First-principles data

r2SCAN+U run on cobalt fluoride (CoF₄) [Fdd2, No. 43] finished: mass per unit volume = 3.84 g/cm³
DFT (r2SCAN) run on NaLiSrFeN2 [P-4n2] finished: net spin moment = 0.00 Bohr magnetons per atom
hybrid DFT (HSE06) run on nickel chromium fluoride (NiCrF₆) [Pn3̄, No. 201] finished: mean atomic volume = 12.9 A^3/atom
the RPA on formation and cohesion (on PBEsol's orbitals) run on intermetallic Li₅Ga₂ [R3̄m, No. 166] finished: ACFDT-RPA formation energy = -0.26 eV per atom, RPA cohesive energy = 2.06 eV per atom
DFT-PBE run on lanthanum thorium oxide (La₂Th₅O₁₃) [R3̄m, No. 166] finished: formation energy from the elements = -3.76 eV per atom
DFT (r2SCAN) run on molybdenum chromium silicide (Mo₂CrSi₆) [I4/mmm, No. 139] finished: mean atomic volume = 12.8 A^3/atom
r2SCAN+rVV10 run on Zn2(OH)4·5H2O [P1] finished: formation energy from the elements = -1.14 eV per atom
r2SCAN+U run on potassium copper cobalt fluoride (KCuCoF₇) [P2₁, No. 4] finished: net spin moment = 0.20 Bohr magnetons per atom
r2SCAN+rVV10 run on (PHF2)(HPOF2) [P-1] finished: net spin moment = 0.00 Bohr magnetons per atom
DFT (r2SCAN) run on cerium ruthenium germanide (CeRuGe) [P4/nmm, No. 129] finished: mean atomic volume = 21.1 A^3/atom
DFT (r2SCAN) run on RbBa2Nb3O10 [P4/mmm] finished: formation energy from the elements = -3.04 eV per atom
DFT-PBE run on K₆AsI₃ [P3̄1c, No. 163] finished: mean atomic volume = 56.1 A^3/atom
DFT (r2SCAN) run on KCu₃O₁₀As₂ [C2/m, No. 12] finished: formation energy from the elements = -1.01 eV per atom
DFT (r2SCAN) run on TiPdAs [P-62m] finished: bulk modulus B0 = 151 GPa
DFT (r2SCAN) run on NbV2O6 [P-31m] finished: mass per unit volume = 5.22 g/cm³, cohesive energy of the solid = 6.39 eV per atom, total DOS at the Fermi energy = 0.21 per eV per atom
DFT-PBE run on intermetallic Co₂PtAl₄ [P4/mmm, No. 123] finished: formation energy from the elements = -0.64 eV per atom
DFT (r2SCAN) run on KB5C [I4/mmm] finished: mean atomic volume = 10.0 A^3/atom
DFT (r2SCAN) run on K7Ni2Cl4F7 [I4/mmm] finished: mass per unit volume = 2.74 g/cm³, energy above the convex hull of competing phases = 35 meV per atom, cohesive energy of the solid = 3.81 eV per atom
r2SCAN+rVV10 run on CrSBr [Pmmn, No. 59] (remark: the magnetic order is undecided) finished: net spin moment = 1.00 Bohr magnetons per atom; vs measured: saturation moment per atom = 0.9167 μB (orthorhombic layered van der Waals, single crystal, in a saturating field, magnetization)
r2SCAN+rVV10 run on CuCrS2 [R3m] finished: mass per unit volume = 4.62 g/cm³, energy above the convex hull of competing phases = 14 meV per atom, cohesive energy of the solid = 4.28 eV per atom
DFT (r2SCAN) run on ScMgGa [Cmcm] finished: mean atomic volume = 21.4 A^3/atom
r2SCAN+U run on barium manganese oxide (BaMnO₂) [C2/c, No. 15] finished: mass per unit volume = 5.41 g/cm³, energy above the convex hull of competing phases = 44 meV per atom
DFT (r2SCAN) run on titanium iron arsenide (TiFeAs) [F4̄3m, No. 216] finished: mass per unit volume = 6.47 g/cm³, cohesive energy of the solid = 4.58 eV per atom, total DOS at the Fermi energy = 0.359 per eV per atom
r2SCAN+rVV10 run on Na2LiBe3As3 [P3m1] finished: mean atomic volume = 17.5 A^3/atom